{"compound": "Cs2AgBiCl6 double perovskite", "system": "on the r2SCAN+rVV10 structure", "method": "DD-RSH-CAM with spin-orbit coupling", "calculated least direct gap [eV]": 4.07}
{"compound": "rock-salt RbCl", "space_group": "Fm-3m", "method": "r2SCAN+rVV10, at 300 K with vibrations", "volume [Å³ per atom]": 36.1, "observed": "volume 35.63 Å³/atom (diffraction)"}
{"compound": "La4FeSb2S10", "space_group": "Pbcm", "method": "PBE+U", "volume [Å³ per atom]": 22.9, "observed": "volume 22.43 Å³/atom (293 K, diffraction)"}
{"compound": "NaCl-type NdN", "method": "PBEsol", "volume [Å³ per atom]": 16.7, "observed": "volume 17.08 Å³/atom (diffraction)"}
{"compound": "Ba6Al4(B6O13)(B6O14)(BO3)2", "space_group": "P-1", "method": "PBE0", "calculated band gap [eV]": 7.01}
{"compound": "rhombohedral BiFeO3", "space_group": "R3c", "method": "r2SCAN0", "formation energy [eV per atom]": -1.61}
{"compound": "orthorhombic SiSe2", "method": "revPBE+D3", "formation energy [eV per atom]": -0.36, "observed": "formation enthalpy -180 kJ/mol (298 K, thermochemical tables)"}
{"compound": "L21 Co2TiAl", "method": "LAK", "volume [Å³ per atom]": 13.0}
{"compound": "gallium tin selenide Ga4SnSe7", "space_group": "Pc", "method": "r2SCAN0", "volume [Å³ per atom]": 26.8, "observed": "volume 26.25 Å³/atom (293 K, diffraction)"}
{"compound": "B6O", "space_group": "R-3m", "method": "rVV10", "bulk modulus [GPa]": 227, "observed": "bulk modulus 243 GPa (polycrystal, 99% dense, pulse-echo ultrasound)"}
{"compound": "skutterudite CoP3", "method": "PET-OMATPES (a learned potential that was trained on r2SCAN), at its own relaxed structure and not DFT's", "formation energy [eV per atom]": -0.50, "observed": "formation enthalpy -204.6 kJ/mol, or -0.5301 eV/atom (298 K)"}
{"compound": "rock salt CaTe", "space_group": "Fm-3m", "method": "AM05", "formation energy [eV per atom]": -1.62, "observed": "formation enthalpy -263.6 kJ/mol (B1, 298.15 K)"}
{"compound": "MnSiO3 clinopyroxene", "method": "LDA", "calculated band gap [eV]": 1.57}
{"compound": "marcasite-type RuAs2", "space_group": "Pnnm", "system": "on the r2SCAN structure", "method": "G₀W₀@r2SCAN", "calculated least direct gap [eV]": 1.15}
{"compound": "full-Heusler Ru2TiSn", "method": "optB86b-vdW", "calculated band gap [eV]": 0.00}
{"compound": "Ta2AlC MAX phase", "space_group": "P63/mmc", "method": "AM05", "lattice constant a [Å]": 3.061, "lattice constant c [Å]": 13.862, "observed": "a = 3.07, c = 13.8 Å (MAX phase)"}
{"compound": "delafossite LaCuO2", "method": "B3LYP", "highest phonon at Γ with LO-TO splitting [cm⁻¹]": 681}
{"compound": "L12 CrPt3", "space_group": "Pm-3m", "method": "rev-vdW-DF2", "net magnetic moment [μB per atom]": 0.67, "observed": "net moment 0.63 μB/atom (from the magnetisation, on an annealed alloy)"}
{"compound": "zincochromite (ZnCr2O4)", "method": "BEEF-vdW", "isotropic shear modulus [GPa]": 68.4, "isotropic Young's modulus [GPa]": 181, "isotropic Poisson's ratio": 0.321, "elastic constant C11 [GPa]": 242, "elastic constant C12 [GPa]": 131, "elastic constant C13 [GPa]": 131}
{"compound": "strontium manganese arsenide SrMn2As2", "space_group": "P-3m1", "method": "PBE+U", "lattice constant a [Å]": 4.400, "lattice constant c [Å]": 7.372, "observed": "a = 4.29, c = 7.24 Å (trigonal, corrugated honeycomb Mn layers, single crystal, 5 K, single-crystal neutron diffraction)"}
{"compound": "1:2 ordered perovskite Ba3MgNb2O9", "method": "revPBE", "formation energy [eV per atom]": -2.76}
{"compound": "Ba3MgTa2O9", "space_group": "P-3m1", "system": "on the r2SCAN structure", "method": "LAK", "calculated band gap [eV]": 4.11}
{"compound": "vacancy-ordered double perovskite Cs2TeI6", "method": "r2SCAN0", "volume [Å³ per atom]": 46.3}
{"compound": "Ba-I", "method": "r2SCAN0", "lattice constant a [Å]": 5.139, "observed": "a = 5.02 Å (bcc)"}